Computed values

PBEsol+DMFT predicts that LaRu [Pm-3m] has a max. long-lived d moment (PM state) of 0.130 μB, a max. d-shell μ_inst of 1.492 μB and an effective mass enhancement of 1.186.

DFT-r2SCAN predicts that Mo1 Nb1 V4 [F4̄3m] has an electron-phonon coupling parameter of 0.141 and an electron mean free path at 300 K of 15.02 nm.

DFT-PBEsol gives Al1 N8 Sc7 [P4/mmm] (remark: without LO-TO splitting) a highest-frequency Γ mode without LO–TO splitting of 755 1/cm.

Experimentally, unstrained MnN (theta-MnN, tetragonally distorted NaCl type, I4/mmm) has an ordered moment of 3.3 μB (for Mn, 300 K, neutron powder diffraction). EV93 gives θ-MnN [I4/mmm] (+3% uniaxial strain along [110]) a DOS within ~0.4 eV of E_F of 0.356 states/eV per atom and a highest spin moment of any atom of 3.402 μB.

DFT-PBEsol gives H6 Ir1 K1 Pb1 [P3m1] (remark: without LO-TO splitting) a highest-frequency Γ mode without LO–TO splitting of 2019 1/cm.

CAM-B3LYP gives Pb1 S1 Se1 Sn1 [R3m] (under 2 GPa pressure) (remark: doubtful: the cell's symmetry or starting geometry may have kept it from a lower structure) an atomic volume of 27.0 Å3/atom.

PBEsol+D3(BJ) gives I6 Lu1 Sb1 [C2] an atomic volume of 35.9 Å3/atom.

SCAN+rVV10 predicts that α-NiS [P63/mmc] has a DOS within ~0.2 eV of E_F of 0.616 states/eV per atom.